Calculated properties

[BLYP] Cs2SiH6 [Fm-3m]: energy of formation = -0.20 eV/atom
[PBEsol+DMFT] ScRhGaAl4 [P4/mmm]: largest lasting moment of a d shell in the paramagnet = 0.027 μB, largest instantaneous moment of a d shell = 1.083 μB, mass enhancement of the quasiparticles = 1.009
[r2SCAN+rVV10] Cu5Al6 [Immm], on the lattice of Pt5Al6: density of states within about 0.4 eV of the Fermi level = 0.280 states/eV per atom
[PBEsol+D3(BJ)] LiAlSiGeO6 [P2], -0.5% biaxial strain in the (010) plane: computed smallest direct gap = 4.607 eV
[HSE06+D3] n-butane (C4H10), -3.6% biaxial strain in the (001) plane (remark: doubtful: two programs disagree under rVV10): mean electron mass = 2.18 m_e
[r2SCAN] Rb3NbO4 [I-42m], +1.5% biaxial strain in the (100) plane: hole mass (harmonic mean over directions) = 3.887 m_e, energy relative to the unstrained cell = 1.015 meV/atom, mean in-plane stress, positive in tension = 0.502 GPa
[PBEsol] ZnSnSe [R3m]: volume = 27.1 Å³/atom
[PBEsol] YGa3 [Pm-3m], -2% biaxial strain in the (001) plane: volume = 18.1 Å³/atom
[HSE06] ordered Sn0.5Ge0.5O [Pc], -0.5% biaxial strain in the (010) plane: computed smallest direct gap = 2.946 eV, median energy of the optical transitions = 5.613 eV
[GFN1-xTB (tight binding)] In5GaAlN7 [R3m], -1% uniaxial strain along [0001]: energy relative to the unstrained cell = 0.510 meV/atom, uniaxial stress, positive in tension = -1.237 GPa
[r2SCAN] BeCd2SSe2 [Cm]: energy of formation = -0.83 eV/atom
[PBEsol+D3] simple hexagonal Si [P6/mmm], started as Cmcm: refractive index at 193 nm = 0.404, extinction coefficient at 193 nm = 2.788; vs lab value: Si (Fd-3m): refractive index = 3.45 (infrared)
[r2SCAN] Ga2Al5Sb7 [R3m], -1% biaxial strain in the (0001) plane: mean electron mass = 0.12 m_e
[AM05] RbLiRhF6 [P312]: bulk modulus = 22 GPa
[PET-MAD-S 1.6 (machine-learned potential)] Sn6S2PoTe3 [C2/m], +2.25% uniaxial strain along [010]: volume = 31.0 Å³/atom
[PBEsol] CsCuBr2 [P4/nmm] (remark: doubtful: the result may have an error that comes from the set-up or the analysis): mean electron mass = 0.31 m_e
[PBEsol] Sc6TeO4 [C2/m]: density of states within about 0.4 eV of the Fermi level = 0.430 states/eV per atom, shear modulus (Hill average) = 46.23 GPa, Young's modulus (Hill average) = 122.2 GPa, Poisson's ratio (Hill average) = 0.321, longitudinal speed of sound in a polycrystal = 5.982 km/s, transverse speed of sound in a polycrystal = 3.070 km/s
[r2SCAN] MgLa2 [I4/mmm], at 1.5 GPa: computed band gap = 0.00 eV
[mBEEF] La4Sc2O [I4/mmm]: energy of formation = -0.64 eV/atom
[r2SCAN] B4BiAsSb2 [Amm2], -0.8% biaxial strain in the (001) plane: median energy of the optical transitions = 4.857 eV, energy relative to the unstrained cell = 1.650 meV/atom, mean in-plane stress, positive in tension = -1.827 GPa
[rev-vdW-DF2] ordered Ga0.75Al0.25Se0.75S0.25 [P3m1], at 4.5 GPa: median energy of the optical transitions = 4.755 eV
[PBEsol+DMFT] MnTe3 [P2_1/m]: largest lasting moment of a d shell in the paramagnet = 2.802 μB, largest instantaneous moment of a d shell = 3.127 μB
[PBEsol] ScInGa2S6 [Imm2]: energy of formation = -0.86 eV/atom
[revTPSS] Al2Sn2O7 [C2/c] (remark: doubtful): hole mass (harmonic mean over directions) = 1.631 m_e
[PBEsol] ZrMoSn2S8 [C2/m]: density of states within about 0.4 eV of the Fermi level = 0.455 states/eV per atom
[r2SCAN+D3(BJ)] BiSb3S3 [R-3m], -2% biaxial strain in the (0001) plane: density of states within about 0.4 eV of the Fermi level = 0.088 states/eV per atom, energy relative to the unstrained cell = 6.215 meV/atom, mean in-plane stress, positive in tension = -1.833 GPa
[HSE06] Zr2B3 [Cmcm]: volume = 11.4 Å³/atom
[PBEsol+U] BaLuMn2O6 [P4/mmm]: volume = 11.1 Å³/atom
[r2SCAN] V3GaC [Pm-3m], on the lattice of Ti3GaC: elastic constant C44 = 79.09 GPa, largest spin moment on one atom = 1.279 μB, Poisson's ratio (Hill average) = 0.099, longitudinal speed of sound in a polycrystal = 6.192 km/s, transverse speed of sound in a polycrystal = 4.130 km/s, elastic Debye temperature = 554.4 K
[r2SCAN] La4SSe5 [Immm]: energy of formation = -2.30 eV/atom
[r2SCAN] Pt3Sn [Fm-3m]: volume = 16.6 Å³/atom; vs lab value: Pt3Sn (Pm-3m): volume = 16.00 Å³/atom (diffraction)
[PET-MAD-S 1.6 (machine-learned potential)] Cs2MgSnS4 [I-42m]: shear modulus (Hill average) = 14.37 GPa, Young's modulus (Hill average) = 36.08 GPa, elastic constant C11 = 45.61 GPa, elastic constant C12 = 8.39 GPa, elastic constant C13 = 7.35 GPa, elastic constant C33 = 94.99 GPa